Simulation summary

1. SnSi$_7$ in Pm: GFN1-xTB (tight binding) cell volume per atom 23.0 A^3/atom
2. rock-salt LaP in Fm$\bar{3}$m: GGA-PBE cell volume per atom 27.9 A^3/atom [experiment: volume = 27.18 Å³/atom (diffraction)]
3. W2MoO9 in Cmmm, +3.6% biaxial strain in the (001) plane, other dimensions held: HSE06@PBE computed minimum direct band gap 2.308 eV
4. MgCdZn4O6 in P3m1, +1.5% uniaxial strain along [1-100], other dimensions held: MACE-MPA-0 (machine-learned potential) E$_{strained}$ − E$_{unstrained}$ 1.457 meV/atom, uniaxial stress (tension positive) 2.365 GPa
5. ZrSiS$_4$ in Cmmm: GGA-PBE cell volume per atom 20.2 A^3/atom
6. A15 Mo$_3$Si in Pm$\bar{3}$n, under biaxial strain of -1% in the (110) plane: GGA-PBEsol cell volume per atom 14.2 A^3/atom [experiment: unstrained Mo3Si (Pm-3n): volume = 14.61 Å³/atom (diffraction)]
7. GeSnO$_4$ in Cmmm: GGA-PBEsol cell volume per atom 10.8 A^3/atom
8. Cu$_2$SiP$_2$Cl$_2$ in Fmm2: PET-OMat-S (machine-learned potential) (remark: without LO-TO splitting) highest-frequency Γ mode without LO–TO splitting 551 cm-1
9. InGaSb$_2$ in P3m1, uniaxially strained by +2% along [11$\bar{2}$0]: PET-OMat-S (machine-learned potential) E$_{strained}$ − E$_{unstrained}$ 2.105 meV/atom, uniaxial stress (tension positive) 1.035 GPa
10. CdMnTe$_2$ in Pmn2$_1$: MACE-MPA-0 (machine-learned potential) (remark: not the ground state) cell volume per atom 35.0 A^3/atom
11. HfZrTi$_2$O$_8$ in I$\bar{4}$: PBE0 computed energy gap 5.51 eV
12. Cs$_2$LiLaCl$_6$ in P4/mmm, P4/mmm site ordering, fraction of unlike pairs = 67%: GGA-PBE density 3.178 g/cc, average nearest-neighbor distance ⟨d$_{NN}$⟩ 2.921 Å [experiment: Cs2LiLaCl6 (elpasolite, Fm-3m): density = 3.3 g/cm³ (single crystal, Ce-doped)]
13. C, sheet, +1.2% biaxial strain in its plane: GFN1-xTB (tight binding) frequency of the lowest Γ-point optical mode (negative values denote imaginary frequencies) 780.1 cm-1
14. Hf$_2$ZrS$_4$Se$_2$, two-dimensional crystal, uniaxial strain ε$_{xx}$ = +3.2%, x ∥ shortest lattice vector: HSE06@PBE ionization energy 6.65 eV
15. MnPb in Pm$\bar{3}$m: GGA-PBEsol cell volume per atom 20.7 A^3/atom
16. Li$_2$MgTl in Fm$\bar{3}$m: GGA-PBE density of states within about 0.2 eV of the Fermi energy 0.306 states/eV per atom, average band velocity magnitude at E$_F$ 10.22 10⁵ m/s
17. CuPt-ordered GaAlAs2 in R3m: GGA-PBEsol transverse elastic wave velocity in the polycrystal 3.027 km s⁻¹, Debye temperature from elastic constants 353.3 K
18. In$_2$PI in P$\bar{6}$m2, pressure: 1 GPa: rev-vdW-DF2 unit-cell parameter a 4.165 Å, unit-cell parameter c 18.85 Å, density 4.545 g/cc, average nearest-neighbor distance ⟨d$_{NN}$⟩ 2.803 Å
19. Pt$_3$Ta$_2$Se$_8$ in Pbam: GGA-PBE computed energy gap 0.55 eV
20. TiHf$_2$NbO$_8$ in Pmmm, under biaxial strain of -1.2% in the (100) plane: GGA-PBEsol largest on-site spin moment 0.287 μ_B, E$_{strained}$ − E$_{unstrained}$ 4.374 meV/atom, mean in-plane stress σ$_∥$ (positive = tensile) -4.593 GPa
21. CsTlBr$_3$ in Pm$\bar{3}$m: PBE+D3(BJ) density of states within about 0.2 eV of the Fermi energy 0.230 states/eV per atom
22. Ba$_6$AgIn in P$\bar{6}$m2, pressure: 1 GPa: GGA-PBEsol density of states within about 0.2 eV of the Fermi energy 1.362 states/eV per atom
23. BaBiO3 in Pm-3m, started as Pm-3m: GGA-PBEsol formation energy from the elements -1.89 eV per atom
24. beta-SiC, uniaxially strained by +3.6% along [110]: MACE-MPA-0 (machine-learned potential) cell volume per atom 10.8 A^3/atom [experiment: unstrained SiC (F-43m): volume = 10.35 Å³/atom (diffraction)]